Computed values

cuprite Cu₂O, -3% uniaxial strain along [111] by PBE+D3 (remark: without LO-TO splitting) → highest optical phonon frequency at Γ 630 cm^-1 [observed: unstrained Cu2O (cuprite, Pn-3m): highest zone-centre phonon 605 cm⁻¹ (single crystal, infrared reflectance with Kramers-Kronig transformation)]